Computed values

At the DFT-LDA level, the (010) surface of Ta3Ti in Cmmm (4.7 Å film) shows a WF of 4.28 eV.
According to optB86b-vdW, the (11-20) surface of LaTiTaO6 in P312 (10.5 Å film) (remark: doubtful: it includes the strain energy of another functional's geometry) has a surface formation energy of 1.15 J/m^2.
At the PBE+D3 level, a sheet of 2H-SnS2 in P-3m1, no. 164 (2-layer stack) shows an ionisation energy of 7.00 eV. In experiments on SnS2 (P-3m1), the ionisation energy is 6.44 eV (single crystal, 300 K, slight surface contamination, possible band bending, XPS).
At the PET-MAD-S 1.6 (machine-learned potential) level, ordered W0.5Mo0.5N (11-20) in P3m1, no. 156 (t_film = 5.8 Å) shows a surface formation energy of 1.36 J/m^2.
According to DFT-LDA, Mo3Ir in Pm-3n has a density of states within about 0.4 eV of the Fermi energy of 1.120 states/eV per atom.
At the GGA-PBE level, Ni8PdPtCoFe in Pm, no. 6 shows an E_form of -0.03 eV atom⁻¹.
At the DFT-LDA level, a neutral O interstitial in Cs4TiGeCl12 in R-3m (36-atom cell, from the pure elements) (remark: doubtful: it includes the strain energy of another functional's geometry) shows a formation enthalpy of -0.37 eV.
At the MS2 level, GeBi2Te4 in R3m, no. 160 shows a calculated smallest direct gap of 0.352 eV. When GeBi2Te4 (R-3m) is measured, the band gap is 0.2 eV.